Simulation summary

When ZrMn6Ge6 (zirconium manganese germanide) in P6/mmm is calculated with DFT (r2SCAN), the total magnetic moment per atom is 0.00 μB/atom.
When LiLa3SnTe3 (lithium lanthanum tin telluride) in Cc is calculated with r2SCAN+rVV10, the theoretical band-gap energy is 0.19 eV.
We ran r2SCAN+rVV10 on Cu2TaPtTe4 in Fmm2 and found that its total magnetic moment per atom is 0.00 μB/atom.
When the Hf4TlGaPbN2 (10-10) surface in P3m1 is calculated with DFT (r2SCAN), the E_surf is 1.24 J m⁻².
When CsNaCa6Ge2As2 in P2/m is calculated with DFT (r2SCAN), the elastic shear modulus is 11 GPa and the E-modulus is 29 GPa.
We ran r2SCAN+rVV10 on NiGaS2Cl in R3m and found that its compression modulus is 44 GPa.
We ran DFT (r2SCAN) on the (101) surface plane of Ba2CdTi2O7 (barium cadmium titanium oxide) in P-421m and found that its E_surf is 0.70 J m⁻².
When Ba7Fe8PdAs16O44 in Pm is calculated with r2SCAN+U, the elastic shear modulus is 33 GPa and the E-modulus is 84 GPa.
When Sc5Ti4N6 (scandium titanium nitride) in P-1 is calculated with DFT (r2SCAN), the volume per atom is 12.8 Å³ per atom.
When HgCdOSe in Pca21 is calculated with DFT (r2SCAN), the volume per atom is 21.5 Å³ per atom.
When the (130) surface of CsSm2CuSe4 in Cmcm (another cut) is calculated with r2SCAN+rVV10 (remark: may be polar), the E_surf is 0.83 J m⁻².
We ran RPBE on the (001) surface plane of CaNi35Zn22Ge6 (calcium nickel zinc germanide) in Cmmm and found that its oxygen adsorption energy calculated with the RPBE functional is -0.18 eV, its ΔE_CO* (RPBE) is -1.28 eV and its difference in adsorption energy (O minus CO) calculated with the RPBE functional is 1.10 eV.
When a neutral O-site vacancy in Ba8BiZn4W3O24 in Pm-3m (O-rich conditions) is calculated with DFT (r2SCAN), the defect formation energy is -0.21 eV.
When ZnBe3Te4 in P-43m is calculated with r2SCANh, the theoretical band-gap energy is 2.77 eV.
We ran DFT (r2SCAN) on W2NiPt3 intermetallic in P21/m and found that its D_calc is 19.31 g/cc, its energy above the convex hull of competing phases is 9 meV per atom, its cohesive energy of the solid is 6.55 eV atom⁻¹ and its DOS at the Fermi level is 0.57 per eV per atom.
We ran hybrid DFT (HSE06) on CuFeS2 (copper iron sulfide) in Pmc21 and found that its theoretical lowest direct bandgap is 1.61 eV. Experiment gives CuFeS2 (I-42d) a smallest direct gap of 0.76 eV (film, spectroscopic ellipsometry).
We ran HSE06, as a correction to r2SCAN+rVV10 on the KMo2O4F5 (010) surface in P21/m and found that its IP_HSE06 is 10.12 eV and its HSE06 electron affinity of the most stable surface is 5.64 eV.
When the (11-23) surface plane of CuRuO2 (copper ruthenium oxide) in R-3m is calculated with DFT (LDA), the E_surf is 1.49 J m⁻².
When Cs2SnSe2S in C2/m is calculated with r2SCAN+rVV10, quasi-harmonic to first order, the α_V/3 at 300 K (r2SCAN) is 26.3 ppm/K, the average Grüneisen parameter at 300 K (r2SCAN) is 1.15 and the isochoric temperature derivative of pressure at 300 K from r2SCAN is 1.21 MPa/K.
We ran DFT (r2SCAN) on Zr3Ge5 in Cmcm and found that its elastic shear modulus is 78 GPa and its E-modulus is 192 GPa.
When CoPt2Al2 intermetallic in I4/mmm is calculated with DFT-PBEsol, the volume per atom is 13.2 Å³ per atom.
We ran DFT (r2SCAN) on Ni3Pd13 intermetallic in Amm2 and found that its D_calc is 11.28 g/cc, its energy above the convex hull of competing phases is 20 meV per atom, its cohesive energy of the solid is 4.20 eV atom⁻¹ and its DOS at the Fermi level is 0.86 per eV per atom.
When MnO2 (manganese oxide) in Pa-3 is calculated with DFT (r2SCAN), the elastic shear modulus is 165 GPa and the E-modulus is 412 GPa.
When Ca17AuMo5ReO36 in P1 is calculated with DFT (r2SCAN), the D_calc is 4.21 g/cc, the energy above the convex hull of competing phases is 35 meV per atom and the cohesive energy of the solid is 5.73 eV atom⁻¹.
When K16Cd8Te15 (potassium cadmium telluride) in P1 is calculated with r2SCAN+rVV10, the ΔE_f is -0.99 eV atom⁻¹.
We ran DFT (r2SCAN) on Mg4Ir7As6 (magnesium iridium arsenide) in Im-3m and found that its D_calc is 11.75 g/cc, its energy above the convex hull of competing phases is 6 meV per atom, its cohesive energy of the solid is 4.85 eV atom⁻¹ and its DOS at the Fermi level is 0.35 per eV per atom.
We ran DFT (r2SCAN) on Cs2Ba5Nb6O21 (cesium barium niobium oxide) in R-3m and found that its D_calc is 5.79 g/cc, its energy above the convex hull of competing phases is 35 meV per atom and its cohesive energy of the solid is 6.26 eV atom⁻¹.
We ran DFT (r2SCAN) on the (10-17) surface of RbTbS2 in R-3m and found that its E_surf is 0.47 J m⁻².
We ran r2SCAN+rVV10 on the (20-1) surface of In2Se5 in C2/m and found that its E_surf is 0.16 J m⁻².
We ran DFT (r2SCAN) on Ta2WAu intermetallic in Fm-3m and found that its volume per atom is 17.2 Å³ per atom.
When the MnP-type RuP (101) surface is calculated with RPBE, the hydrogen adsorption energy calculated with the RPBE functional is -0.28 eV.
When Mn2Si(P2O7)2 in C2/c is calculated with r2SCAN+U, the elastic shear modulus is 42 GPa and the E-modulus is 101 GPa.